Formula; Symmetry; Theory; Remark; Result; measured
NaBiNi2O6; P312, #149; HSE; -; calculated direct band gap 2.51 eV; -
LiF·H2O; P2, #3; HSE; -; calculated direct band gap 8.41 eV; -
TlPaS3; Fd-3m, #227; HSE; -; calculated direct band gap 2.50 eV; -
RbTlTe2; I4/mcm, #140; HSEsol; -; "calculated direct band gap 1.30 eV; calculated band gap including spin-orbit coupling 0.63 eV; crystallographic density D_x 6.28 g/cc; signed distance to the hull of all other phases (positive above) -7 meV/atom"; -
LiCaAlF6; P312, #149; HSE; -; "calculated direct band gap 9.91 eV; crystallographic density D_x 3.06 g/cc"; "LiCaAlF6 (P-31c): optical gap = 10.7 eV (optical absorption edge); LiCaAlF6 (colquiriite, P-31c): density = 2.95 g/cm³ (calculated from X-ray cell)"
Li2TiN2; P-4m2, #115; HSE; -; "calculated direct band gap 3.75 eV; crystallographic density D_x 3.05 g/cc; signed distance to the hull of all other phases (positive above) 165 meV/atom"; -
olivine-type MgAl2S4; -; HSEsol; -; "calculated direct band gap 3.99 eV; crystallographic density D_x 2.61 g/cc; signed distance to the hull of all other phases (positive above) -23 meV/atom"; band gap = 4.33 eV (single crystal, 13 K, optical absorption)
AgCuF5; P-1, #2; HSE; -; calculated direct band gap 2.13 eV; -
Ba3Ho4O9; R32, #155; HSE; 4f levels left out; calculated direct band gap 4.80 eV; -
KAgPdF6; I-4, #82; HSE; -; calculated direct band gap 3.48 eV; -
HgAu2Se2; C2/c, #15; HSE; -; "calculated direct band gap 3.36 eV; crystallographic density D_x 6.60 g/cc"; -
NaSr4N2I3; R-3m, #166; HSE; -; calculated direct band gap 2.94 eV; -
SnF3; Fm-3m, #225; HSE; -; calculated direct band gap 4.69 eV; -
Ac2NiPdO6; P21/c, #14; r2SCAN+U; -; calculated direct band gap 1.56 eV; -
MnFeTe2; Pna21, #33; r2SCAN+rVV10; -; calculated direct band gap 0.54 eV; -
SrLaNiO4; Cmmm, #65; r²SCAN; -; calculated direct band gap 0.92 eV; -